{"compound": "tetragonal Co4Rh", "space_group": "#87", "system": "under an applied pressure of 4 GPa", "method": "DFT (PBEsol)", "cell volume per atom [Å^3/atom]": 11.0}
{"compound": "Ge2Si", "space_group": "I4/mmm", "system": "started as MoSi2 type", "method": "GFN1-xTB (tight binding)", "cell volume per atom [Å^3/atom]": 21.1}
{"compound": "InScN2", "space_group": "Pmc21", "method": "DFT (PBEsol)", "cell volume per atom [Å^3/atom]": 14.8}
{"compound": "AgAu3In", "space_group": "C2/c", "method": "hybrid DFT (HSE06)", "cell volume per atom [Å^3/atom]": 18.3}
{"compound": "Ir3Si2", "space_group": "P-3m1", "system": "-2% biaxial strain in the (0001) plane", "method": "vdW-DF3-opt1", "cell volume per atom [Å^3/atom]": 14.1}
{"compound": "orthorhombic ordered Ca4Mg2.5Zn0.5", "space_group": "#65", "method": "DFT (r2SCAN)", "cell volume per atom [Å^3/atom]": 32.3}
{"compound": "monoclinic ordered MgZnSi0.5Ge0.5O4", "space_group": "#8", "method": "rigid-ion Morse (force field)", "cell volume per atom [Å^3/atom]": 11.7}
{"compound": "orthorhombic Mg4La2PtZn", "space_group": "#38", "method": "DFT (PBEsol)", "cell volume per atom [Å^3/atom]": 23.3}
{"compound": "Ga4P3As", "space_group": "I-42m", "method": "hybrid DFT (HSE06)", "cell volume per atom [Å^3/atom]": 20.9}
{"compound": "trigonal IrGe4", "space_group": "#152", "system": "+2% strain applied along the [11-20] axis", "method": "SevenNet-l3i5 (machine-learned potential)", "cell volume per atom [Å^3/atom]": 18.1}
{"compound": "CaF2-type NiSi2", "method": "GFN1-xTB (tight binding)", "cell volume per atom [Å^3/atom]": 15.0, "experimental value": "volume 13.17 Å³/atom (diffraction)"}
{"compound": "monoclinic Ir4Mn", "space_group": "#12", "method": "DFT (r2SCAN)", "cell volume per atom [Å^3/atom]": 14.1}
{"compound": "cubic ScAu2Zn", "space_group": "#225", "method": "DFT (r2SCAN)", "cell volume per atom [Å^3/atom]": 17.5}
{"compound": "orthorhombic AuCuSe", "space_group": "#63", "method": "DFT (r2SCAN)", "cell volume per atom [Å^3/atom]": 20.3}
{"compound": "tetragonal PbHgSe2", "space_group": "#123", "method": "DFT (PBEsol)", "cell volume per atom [Å^3/atom]": 25.2}
{"compound": "hexagonal Laves phase Mn2Co3Ge", "space_group": "#194", "system": "biaxially strained by -1.5% in the (11-20) plane", "method": "DFT (r2SCAN)", "cell volume per atom [Å^3/atom]": 12.5}